compound; symmetry; system; experiment; theory; remark; ΔEf [eV atom⁻¹]
HfSnO4; P-4m2; -; -; r2SCAN meta-GGA; doubtful: it includes the strain energy of another functional's geometry; -2.82
W2TiRuO8; Cm; -; -; DFT-LDA; doubtful: it includes the strain energy of another functional's geometry; -2.29
GePb4C5; R3m; -; -; DFT-LDA; doubtful: it includes the strain energy of another functional's geometry; 1.18
Cr3AgN; P-4m2; -; -; PET-OMat-S (machine-learned potential); doubtful; -0.01
TiMo; R-3m; -; -; DFT (PBEsol); -; 0.18
YSc2AlN4; P1; ordering with P1 symmetry, 58% of pairs unlike; -; SCAN; doubtful: it includes the strain energy of another functional's geometry; -1.82
LiAlSn2O6; P4/mmm; -; -; SevenNet-0 (machine-learned potential); -; -1.27
Cd6As3Bi; R-3m; -; -; DFT-LDA; -; 0.16
CoPd; P-6m2; -; -; DFT (PBEsol); -; 0.10
Al3V3N8; R3; -; -; PET-OMat-S (machine-learned potential); -; -0.86
Sc2TlBi3; P-6m2; -; -; BLYP; doubtful: it includes the strain energy of another functional's geometry; -0.31
Rb3HI2; P4/mmm; -; -; PET-OMat-S+D3(BJ) (machine-learned potential); -; -1.13
Ga2B2N3Sb; Pmm2; -; -; PET-OMAD-S (machine-learned potential); doubtful: it includes the strain energy of another functional's geometry; 0.19
AlB2-type scandium diboride; -; -; formation enthalpy -307 kJ/mol, or -1.06 eV/atom (298 K, solute-solvent drop calorimetry); r2SCAN meta-GGA; -; -0.90
Ru4PbSi3; R3; -; -; rSCAN; -; -0.23
Pb2TiSnO6; Pmm2; -; -; DFT-LDA; doubtful: it includes the strain energy of another functional's geometry; -2.20
MoBC; P-6m2; -; -; DFT (PBEsol); -; 0.31
Al3BSb2As2; Pmm2; -; -; MACE-MPA-0 (machine-learned potential); -; -0.05
MgSnO3; C2/m; -; -; optB88-vdW; doubtful: it includes the strain energy of another functional's geometry; -2.30
ordered FeS0.25Te0.75; Pmm2; -; -; r2SCAN meta-GGA; doubtful: it includes the strain energy of another functional's geometry; -0.08
NbMoS3Se; P3m1; -; -; DFT-LDA; doubtful: it includes the strain energy of another functional's geometry; -1.08
ReMoS2Se2; P3m1; -; -; DFT (PBE); doubtful: it includes the strain energy of another functional's geometry; -0.46
ordered Sn0.75Si0.25C; P-43m; -; -; DFT (PBEsol); doubtful: it includes the strain energy of another functional's geometry; 0.57
1T-hafnium diselenide; P-3m1; -; -; optB88-vdW; -; -1.43
wurtzstannite CZTS; -; -; Cu2ZnSnS4 (I-4): formation enthalpy -468 kJ/mol, or -0.606 eV per atom (at 298 K, by reaction calorimetry from simple sulphides); rSCAN; doubtful: it includes the strain energy of another functional's geometry; -0.59
Y2Fe17C3; R-3m; -; -; PET-OMat-S (machine-learned potential); -; -0.10
silica; P6222; -; SiO2 (α): formation enthalpy -910.86 kJ/mol (298 K); DFT (PBEsol); -; -2.88
CaCuOSe; Pmmm; -; -; PBE+D4; -; -1.03
Nb3TiO8; C2/m; -; -; SevenNet-l3i5 (machine-learned potential); -; -2.55
AlB3P4; Imm2; -; -; DFT-LDA; -; 0.23
HgCdOSe; P3m1; -; -; DFT (PBEsol); -; -0.42
FeSe2; P-3m1; -; FeSe2 (Pnnm): formation enthalpy -109 kJ/mol (give or take 0.052, at 298 K); DFT-LDA; "not the ground state; doubtful: it includes the strain energy of another functional's geometry"; -0.30